Simulation summary

crystal  symmetry  method  remark  result  experimental value
chromium carbide (Cr23C6)  #225  SCAN  -  volume 10.2 Å³ per atom  volume = 10.41 Å³/atom (diffraction)
rock-salt InTe  -  PET-MAD, harmonic, on a structure that the potential relaxed and DFT didn't  without LO-TO splitting  highest zone-center phonon 80 cm⁻¹  -
yttrium manganese oxide (YMnO3)  #185  LAK  -  formation energy -3.07 eV per atom  -
post-perovskite CaIrO3  -  AM05  -  magnetic moment 0.06 μB per atom  saturation moment per atom = 0.008 μB (polycrystal, 5 K, SQUID magnetometry)